{"compound": "C1 O1 Ti2", "space_group": "I41/amd", "method": "r2SCAN, with independent particles", "film's extinction coefficient k at 365 nm": 1.07, "film's refractive index n at 365 nm": 2.55}
{"compound": "P4O6", "space_group": "P21/m", "method": "HSE06 with spin-orbit coupling", "spin splitting at the conduction edge in HSE06 [meV]": 0.000, "band gap with spin-orbit coupling in HSE06 [eV]": 4.82, "spin splitting at the valence edge in HSE06 [meV]": 0.000, "linear coefficient of the valence edge's spin splitting in HSE06 [eV Å]": 0.00, "linear coefficient of the conduction edge's spin splitting in HSE06 [eV Å]": 0.00, "excess of the least direct gap over the band gap with spin-orbit coupling in HSE06 [eV]": 0.06}
{"compound": "Ir1 Nb5(131) surface", "space_group": "Cmmm", "method": "r2SCAN", "work function [eV]": 4.44}
{"compound": "Cu1 K1 Se1", "space_group": "P63/mmc", "method": "r2SCAN+rVV10", "volume [Å³ per atom]": 23.6, "measured": "volume 24.06 Å³/atom (diffraction)"}
{"compound": "Ba1 Sn3", "space_group": "P63/mmc", "method": "r2SCAN", "formation energy [eV per atom]": -0.48, "measured": "formation enthalpy -194.6 kJ/mol, or -0.5042 eV/atom"}
{"compound": "platinum monoboride", "space_group": "R-3m", "method": "r2SCAN+D4", "net magnetic moment [μB per atom]": 0.00}
{"compound": "Au1 La3 O1", "space_group": "Pnma", "method": "Boltzmann equation in the hybrid HSE06", "remark": "without scattering by electrons; metallic, and in good metals electrons carry most of the heat; the lattice part leaves out scattering by electrons, so may be too high", "ratio of the best direction's lattice thermal conductivity to the worst's at 300 K by the Boltzmann equation in HSE06": 1.08, "lattice thermal conductivity in its worst direction at 300 K by the Boltzmann equation in HSE06 [W/(m K)]": 1.50, "mean lattice thermal conductivity in HSE06 at 300 K [W/(m K)]": 1.57}
{"compound": "Li1 S8 Sn4", "space_group": "R-3m", "method": "r2SCAN+rVV10, from the Fermi surface", "mean plasma frequency [eV]": 2.26}
{"compound": "magnesium orthotellurate", "space_group": "R-3", "method": "HSE06", "theoretical least direct gap [eV]": 5.45, "density [g/cm³]": 4.48, "energy above competing phases [meV/atom]": -54, "measured": "density 4.47 g/cm³ (rhombohedral Mg3TeO6 type, X-ray density)"}
{"compound": "Cu1 Ir1 O4", "space_group": "Cmmm", "method": "r2SCAN", "bulk modulus [GPa]": 208}
{"compound": "Ga1 Mg1 O4 V1", "space_group": "P4122", "method": "Boltzmann equation in the hybrid HSE06", "share of the lattice thermal conductivity that is tunnelling between modes at 300 K by the Boltzmann equation in HSE06 [%]": 2.02, "mean width of the phonons, as a share of their frequency, at 300 K by the Boltzmann equation in HSE06 [%]": 0.85}
{"compound": "Li4Sc2O5", "space_group": "Cmmm", "method": "r2SCAN", "volume [Å³ per atom]": 10.2}